Calculated properties

| crystal | symmetry | case | lab value | theory | remark | aggregate compressional wave velocity V$_{P}$ [km/s] | polycrystalline transverse sound velocity [km/s] | Debye temperature from elastic wave velocities [K] |
|---|---|---|---|---|---|---|---|---|
| mercuric telluride | F-43m | - | longitudinal speed of sound 2.76 km/s (298 K), Debye temperature 143 K (cubic) | GGA-PBE | doubtful | 2.628 | 1.310 | 131.5 |
| rock-salt tin monotelluride | - | - | longitudinal speed of sound 3.23 km/s (298 K), transverse speed of sound 1750 m/s (ultrasonic pulse echo), Debye temperature 175 K (cubic NaCl, calorimetric, 3-D Debye fit to heat capacity, 50 K to room temperature) | GGA-PBE | - | 3.607 | 2.066 | 213.6 |
| zinc-blende HgSe | F-43m | - | Debye temperature 151 K (zincblende, from elastic constants, low-temperature limit) | DFT-LDA | - | 3.054 | 1.344 | 148.5 |
| cubic germanium monotelluride | Fm-3m | - | GeTe (R3m): longitudinal speed of sound 3.437 km/s, Debye temperature 166 K (calorimetric, low-temperature limit); GeTe (rhombohedral, R3m): transverse speed of sound 1.959 km/s (ceramic, 300 K, ultrasonic flaw detector) | r²SCAN | - | 4.267 | 2.707 | 297.8 |
| B2Al3P2As3 | Imm2 | - | - | GGA-PBEsol | - | 6.919 | 3.962 | 500.0 |
| Cu3Au-type PdCu$_{3}$ | - | - | PdCu3 (disordered fcc (A1), Fm-3m): Debye temperature 323 K (calorimetric) | PET-MAD-S 1.6 (machine-learned potential) | - | 4.586 | 2.337 | 337.2 |
| HfTa3C4 | Pm-3m | on the lattice of Ta3NbC4 | - | MACE-MPA-0 (machine-learned potential) | - | 7.035 | 4.106 | 605.1 |
| MgAg2Sc | Fm-3m | - | - | PET-OMat-S (machine-learned potential) | - | 4.116 | 1.947 | 243.1 |